Calculated properties

## rock-salt LiBr (space group Fm-3m)
RPBE+D3 results
highest Γ-point phonon frequency of the simulation cell: 201.9 cm-1

## clausthalite (lead monoselenide), (1 1 0) surface plane, 4.4-Å-thick slab
DFT (LDA) results
E_vac − E_VBM: 4.96 eV

## In5Al2As7 (space group Cm), neutral As vacancy (site 2 of 7), 42-atom cell
MS2 results
remark: doubtful: the moment doesn't fit the electron count, so bands are partly filled on this k-mesh
total spin magnetic moment of the cell: 0.543 μB
maximum spin magnetic moment on a single atom: 0.057 μB

## As5Ga6P (space group P3m1), neutral phosphorus on the arsenic site (site 1 of 5), 36-atom supercell
DFT-PBEsol results
average outward relaxation of the first-neighbor shell around the defect: -0.068 Å
displacement d_max of the most displaced host atom: 0.074 Å

## ordered Hf0.5Ti0.5N (space group P4/mmm), zirconium on the hafnium site, 25% Zr doping
DFT-PBEsol results
average DOS within approximately ±0.4 eV of the Fermi level: 0.414 states/eV per atom

## AlMo (space group P2/m)
DFT-PBE results
computed electronic band gap: 0.00 eV

## magnesium metaniobate (MgNb2O6) (space group P-421m), (1 0 0) surface plane, 9.5-Å-thick slab
HSE06@PBE results
computed Eg (direct): 5.058 eV
observed: bulk MgNb2O6 (Pbcn): optical gap 4.2 eV (single crystal, 15 K, optical absorption edge)

## SrCuNiAs2 (space group I-4m2), (100) surface, 8.3 Å film
DFT (LDA) results
work function: 3.99 eV